Mn5FeSn2 (space group Amm2)
functional: LDA
DOS near EF (about ±0.2 eV): 1.101 states/eV per atom
spin polarisation in the vicinity of the Fermi level: 2.46 %
maximum local spin moment: 2.118 Bohr magnetons

IrCu (space group P-6m2), +2.25% biaxial (0001) strain at constant perpendicular cell length
functional: PBEsol
DOS near EF (about ±0.2 eV): 1.293 states/eV per atom
mean Fermi speed: 2.778 10⁵ m/s
strain energy Es: 26.12 meV/atom
average in-plane normal stress (+ tensile, − compressive): 13.48 GPa

ZnAuAlO4 (space group R3m)
functional: PBEsol
DOS near EF (about ±0.2 eV): 0.309 states/eV per atom

LaCu2Si2 (space group I4/mmm), uniaxial strain ε = +1.5% along [110]
functional: PBEsol
DOS near EF (about ±0.2 eV): 0.285 states/eV per atom
strain energy Es: 1.757 meV/atom

ZrTa2Si6 (space group C222), -2.4% biaxial (010) strain at constant perpendicular cell length
functional: PBE
DOS near EF (about ±0.2 eV): 0.213 states/eV per atom
strain energy Es: 26.75 meV/atom
average in-plane normal stress (+ tensile, − compressive): -12.28 GPa

CrTaC2 (space group R-3m)
functional: rSCAN
DOS near EF (about ±0.2 eV): 0.341 states/eV per atom
mean Fermi speed: 5.015 10⁵ m/s
spin polarisation in the vicinity of the Fermi level: 33.29 %
maximum local spin moment: 2.474 Bohr magnetons

CuSnO2 (space group P4mm), +1% biaxial strain in the (001) plane
functional: rev-vdW-DF2
DOS near EF (about ±0.2 eV): 0.432 states/eV per atom
mean Fermi speed: 3.199 10⁵ m/s
strain energy Es: 2.383 meV/atom
average in-plane normal stress (+ tensile, − compressive): 1.745 GPa

In4AlN3P2 (space group R3m)
functional: PW91
DOS near EF (about ±0.2 eV): 0.074 states/eV per atom

CaZrPd4Bi2 (space group R-3m)
functional: LAK
DOS near EF (about ±0.2 eV): 0.198 states/eV per atom

La2Co3 (space group Cmce), +2% biaxial strain in the (001) plane
functional: LDA
DOS near EF (about ±0.2 eV): 1.010 states/eV per atom
spin polarisation in the vicinity of the Fermi level: -33.90 %
maximum local spin moment: 0.796 Bohr magnetons
measured: unstrained La2Co3 (Cmce): ordered moment 0.35 μB (powder, for Co, neutron diffraction)

Ni3Cu (space group I4/mmm)
functional: PBE
DOS near EF (about ±0.2 eV): 1.247 states/eV per atom
mean Fermi speed: 2.112 10⁵ m/s
spin polarisation in the vicinity of the Fermi level: -68.40 %
maximum local spin moment: 0.557 Bohr magnetons

bcc Na, pressure: 2 GPa
functional: PW91
DOS near EF (about ±0.2 eV): 0.401 states/eV per atom
mean Fermi speed: 11.56 10⁵ m/s
direction-averaged ωp: 6.652 eV
ρ0λ averaged over transport directions: 12.40 10⁻¹⁶ Ω m²
measured: Na (Im-3m) at ambient pressure: plasma energy 5.7 eV (by fitting optical data)

CoNi2Cu (space group P4mm), -3% biaxial strain in the (001) plane
functional: LDA
DOS near EF (about ±0.2 eV): 1.170 states/eV per atom
mean Fermi speed: 2.508 10⁵ m/s
spin polarisation in the vicinity of the Fermi level: -57.41 %
maximum local spin moment: 1.629 Bohr magnetons

ordered Hf0.75Ti0.25N (space group Pm-3m), uniaxial strain ε = +1% along [111]
functional: AM05
DOS near EF (about ±0.2 eV): 0.384 states/eV per atom

ordered Ta0.5Nb0.5N (space group P-6m2), -2.4% biaxial strain parallel to (0001)
functional: PBE
DOS near EF (about ±0.2 eV): 0.059 states/eV per atom
strain energy Es: 31.57 meV/atom
average in-plane normal stress (+ tensile, − compressive): -19.71 GPa

TiMo3N2 (space group Imm2), [010]–[100] shear strain: +2.25%
functional: PBE
DOS near EF (about ±0.2 eV): 0.386 states/eV per atom

ordered Hf0.5Zr0.5N (space group R3m)
functional: r2SCAN
DOS near EF (about ±0.2 eV): 0.318 states/eV per atom
mean Fermi speed: 6.591 10⁵ m/s

NbN (space group Fm-3m)
functional: PBEsol
DOS near EF (about ±0.2 eV): 0.473 states/eV per atom

IrNiSi2 (space group Pmn21), [100]–[001] shear strain: +1.5%
functional: LDA
DOS near EF (about ±0.2 eV): 0.180 states/eV per atom
strain energy Es: 1.128 meV/atom
σ_shear: 1.865 GPa

DyZnTl (space group P63/mmc)
functional: PBEsol
DOS near EF (about ±0.2 eV): 2.224 states/eV per atom
spin polarisation in the vicinity of the Fermi level: -71.61 %
maximum local spin moment: 4.668 Bohr magnetons

ScBN2 (space group P-6m2), fixed AlBN2 cell
functional: rVV10
remark: doubtful
DOS near EF (about ±0.2 eV): 0.154 states/eV per atom

ZrTiTaN3 (space group P3m1)
functional: PBE
DOS near EF (about ±0.2 eV): 0.422 states/eV per atom

HfPtGe (space group P-62m), pressure: 2 GPa
functional: PBE
DOS near EF (about ±0.2 eV): 0.332 states/eV per atom

HfZr3N4 (space group C2/m), +2.4% uniaxial strain along [010], other dimensions held
functional: PBEsol
DOS near EF (about ±0.2 eV): 0.318 states/eV per atom
strain energy Es: 9.446 meV/atom
σ (uniaxial, tension positive): 10.75 GPa

TiTa2W3 (space group P2/m), +1.2% biaxial strain parallel to (100)
functional: LAK
DOS near EF (about ±0.2 eV): 0.842 states/eV per atom

AgIn2Sn2 (space group I4mm), -0.75% biaxial strain parallel to (001)
functional: r2SCAN
remark: doubtful: this method may have relaxed the cell to another structure than the given one
DOS near EF (about ±0.2 eV): 0.434 states/eV per atom
strain energy Es: -0.368 meV/atom
average in-plane normal stress (+ tensile, − compressive): 0.327 GPa

TaSnS4, two-dimensional crystal
functional: PBE
DOS near EF (about ±0.2 eV): 0.430 states/eV per atom

Co (space group Fm-3m)
functional: LDA
DOS near EF (about ±0.2 eV): 1.156 states/eV per atom
mean Fermi speed: 3.692 10⁵ m/s
spin polarisation in the vicinity of the Fermi level: -67.29 %
maximum local spin moment: 1.618 Bohr magnetons
measured: Co (cubic close-packed (fcc), nanocrystalline, Fm-3m): ordered moment 1.8 μB (film, 21.6 nm, for Co, 300 K, SQUID magnetometry)

CoRhAs (space group P-62m)
functional: PBEsol
DOS near EF (about ±0.2 eV): 1.205 states/eV per atom
spin polarisation in the vicinity of the Fermi level: -87.20 %
maximum local spin moment: 1.107 Bohr magnetons

Si4C3Ge (space group P-43m)
functional: PBE
remark: doubtful
DOS near EF (about ±0.2 eV): 0.116 states/eV per atom

ZrTi3NbN5 (space group I4mm), +3% biaxial strain parallel to (001)
functional: LDA (VWN)
DOS near EF (about ±0.2 eV): 0.478 states/eV per atom

Mn3SnC (space group Pm-3m), +2% biaxial (001) strain at constant perpendicular cell length
functional: LAK
DOS near EF (about ±0.2 eV): 0.560 states/eV per atom
spin polarisation in the vicinity of the Fermi level: -42.13 %
maximum local spin moment: 3.183 Bohr magnetons
measured: unstrained Mn3SnC (cubic antiperovskite, Pm-3m): ordered moment 2.5 μB (for Mn, 6 K, neutron powder diffraction)